Q: What does OFR2 give for ordered Sn0.5Ge0.1875Si0.3125 (space group #6)?
A: The density of states within about 0.4 eV of the Fermi energy is 0.106 states/eV per atom.

Task: estimate the DFT-LDA result for Cr substituting for V in BaV2P2 (space group I4/mmm) (1 in 10).
Answer: density of states within about 0.4 eV of the Fermi energy 0.715 states/eV per atom

Task: estimate the DFT (PBEsol) result for Cr6SnSi (space group Pm-3).
Answer: density of states within about 0.4 eV of the Fermi energy 0.799 states/eV per atom and ΔH_mix relative to Cr3Si (Pm-3n) and Cr3Sn (Pm-3n) 29.19 meV/atom

Q: What does HISS give for Au at the Rh position (Au_Rh) in ScTiRh (space group #129) (substituted fraction x = 1/8)?
A: The density of states within about 0.4 eV of the Fermi energy is 0.491 states/eV per atom.

Q: What does SCAN+rVV10 give for Sn at the Al position (Sn_Al) in Heusler TaCo2Al (substituted fraction x = 1/8)?
A: The density of states within about 0.4 eV of the Fermi energy is 0.178 states/eV per atom, the DOS spin polarization near E_F is 98.07 %, the net spin magnetic moment per cell is 17 μ_B and the largest local spin magnetic moment μ_spin is 1.214 μ_B.

Task: estimate the vdW-DF3-opt2 result for Ge at the Ni position (Ge_Ni) in nickel monoboride (space group #63) (substituted fraction x = 1/12).
Answer: density of states within about 0.4 eV of the Fermi energy 0.426 states/eV per atom

Q: What does TASK give for a neutral vacancy on the W sublattice (V_W) in WRu3Si2 (space group #123) (24 atoms per supercell)?
A: The density of states within about 0.4 eV of the Fermi energy is 0.394 states/eV per atom.

In experiments on GdRu2Si2 (I4/mmm), the ordered moment is 6.98 μB (for Gd, at 5 K, by neutron diffraction, on a powder).
Q: What does TASK give for GdRu2Si2 (space group I4/mmm)?
A: The density of states within about 0.4 eV of the Fermi energy is 0.427 states/eV per atom, the DOS spin polarization near E_F is -4.89 % and the largest local spin magnetic moment μ_spin is 6.833 μ_B.

Task: estimate the r2SCAN+rVV10 result for Y2MnPt3Si4 (space group P-4m2).
Answer: density of states within about 0.4 eV of the Fermi energy 0.493 states/eV per atom

Task: estimate the BEEF-vdW result for TaPtZn2 (space group #99).
Answer: density of states within about 0.4 eV of the Fermi energy 0.380 states/eV per atom

Q: What does OFR2 give for Co3Cu4Al (space group #156)?
A: The density of states within about 0.4 eV of the Fermi energy is 0.598 states/eV per atom, the DOS spin polarization near E_F is -45.32 % and the largest local spin magnetic moment μ_spin is 1.738 μ_B.

Task: estimate the BEEF-vdW result for Hf3Co4Ge2Si2 (space group #12).
Answer: density of states within about 0.4 eV of the Fermi energy 0.649 states/eV per atom

Task: estimate the DFT (PBEsol) result for In at the Sc position (In_Sc) (8-fold site) in Sc5Ge3 (space group #193) (substituted fraction x = 1/20).
Answer: density of states within about 0.4 eV of the Fermi energy 0.659 states/eV per atom

Q: What does vdW-DF3-opt1 give for MgIr2O6 (space group #136)?
A: The density of states within about 0.4 eV of the Fermi energy is 0.511 states/eV per atom.

Q: What does OFR2 give for PdAuBi4 (space group #14)?
A: The density of states within about 0.4 eV of the Fermi energy is 0.476 states/eV per atom.

Task: estimate the DFT-LDA result for Ni substituting for Mg (site 1 of 2) in Mg3Sc9O2 (space group P-3m1) (1 in 6).
Answer: density of states within about 0.4 eV of the Fermi energy 1.044 states/eV per atom

Task: estimate the r2SCAN+rVV10 result for a neutral vacancy on the Mo sublattice (V_Mo) in MoCoP (space group #62) (24 atoms per supercell).
Answer: density of states within about 0.4 eV of the Fermi energy 0.671 states/eV per atom

Q: What does HSE06 hybrid DFT give for a neutral Ni vacancy in ScRuNiSi2 (space group I-4m2) (25-atom cell)?
A: The density of states within about 0.4 eV of the Fermi energy is 0.345 states/eV per atom.

Q: What does DFT (PBEsol) give for Y4Zn3Al (space group #166)?
A: The density of states within about 0.4 eV of the Fermi energy is 0.808 states/eV per atom, the shear modulus (VRH average) is 38.66 GPa, the E_VRH is 97.28 GPa, the elastic stiffness c11 is 128.0 GPa, the elastic stiffness c12 is 42.28 GPa and the elastic stiffness c13 is 30.35 GPa.

Q: What does optB88-vdW give for a neutral Se-on-S antisite (Se_S) (site 5 of 5) in ordered HfTaS2.5Se1.5 (space group #156) (36 atoms per supercell)?
A: The density of states within about 0.4 eV of the Fermi energy is 0.344 states/eV per atom.

Task: estimate the r2SCAN meta-GGA result for RhPtPdSn (space group Pmmm).
Answer: density of states within about 0.4 eV of the Fermi energy 0.747 states/eV per atom

Q: What does r2SCAN meta-GGA give for Ni substituting for Rh in WRh3 (space group P63/mmc) (1 in 18)?
A: The density of states within about 0.4 eV of the Fermi energy is 0.681 states/eV per atom.

Q: What does HSE06 hybrid DFT give for a neutral H interstitial in La8As3PSe4 (space group R-3m) (32-atom cell)?
A: The density of states within about 0.4 eV of the Fermi energy is 0.308 states/eV per atom.

Q: What does DFT (PBEsol) give for Nb at the Mo position (Nb_Mo) (site 4 of 4) in ordered MoGe0.75Si1.25 (space group #99) (substituted fraction x = 1/16)?
A: The density of states within about 0.4 eV of the Fermi energy is 0.201 states/eV per atom.

Task: estimate the DFT (PBEsol) result for a neutral Ta-on-Co antisite (Ta_Co) (8-fold site) in Sc3TaCo4 (space group #123) (32 atoms per supercell).
Answer: density of states within about 0.4 eV of the Fermi energy 0.844 states/eV per atom, DOS spin polarization near E_F 2.25 %, net spin magnetic moment per cell 6.257 μ_B and largest local spin magnetic moment μ_spin 0.819 μ_B

Q: What does DFT (PBEsol) give for DyAgCu3Au (space group #8)?
A: The density of states within about 0.4 eV of the Fermi energy is 1.180 states/eV per atom, the DOS spin polarization near E_F is -61.07 %, the largest local spin magnetic moment μ_spin is 4.726 μ_B and the ΔH_mix relative to DyAgCu4 (F-43m) and DyAgAu4 (F-43m) is -33.69 meV/atom.

Task: estimate the r2SCAN+SOC result for a neutral vacancy on the B sublattice (V_B) in SrIr2B2 (space group #70) (30 atoms per supercell).
Answer: density of states within about 0.4 eV of the Fermi energy 0.240 states/eV per atom

Task: estimate the DFT (PBEsol) result for a neutral Al-on-Ni antisite in LaNi2Al3 (space group P6/mmm) (54-atom cell).
Answer: density of states within about 0.4 eV of the Fermi energy 0.592 states/eV per atom

Task: estimate the r2SCAN meta-GGA result for MgY2ZnCd3 (space group #8).
Answer: density of states within about 0.4 eV of the Fermi energy 0.570 states/eV per atom, shear modulus (VRH average) 26.97 GPa, E_VRH 70.64 GPa, ΔH_mix relative to MgY2Zn4 (C2/m) and MgY2Cd4 (C2/m) 6.132 meV/atom, isotropic Poisson ratio (VRH) 0.310 and polycrystalline P-wave velocity 3.973 km s⁻¹

Q: What does r2SCAN meta-GGA give for Fe at the Mn position (Fe_Mn) in TiMo2Mn (space group #216) (substituted fraction x = 1/8)?
A: The density of states within about 0.4 eV of the Fermi energy is 0.677 states/eV per atom.

Task: estimate the rev-vdW-DF2 result for Cd at the Mg position (Cd_Mg) (next to 2 Ag, 9 Mg and 3 Rh) in Mg3RhAg (space group #15) (substituted fraction x = 1/18).
Answer: density of states within about 0.4 eV of the Fermi energy 0.406 states/eV per atom

Q: What does SCAN+rVV10 give for Sr5Ga2 (space group C2/c)?
A: The density of states within about 0.4 eV of the Fermi energy is 0.979 states/eV per atom.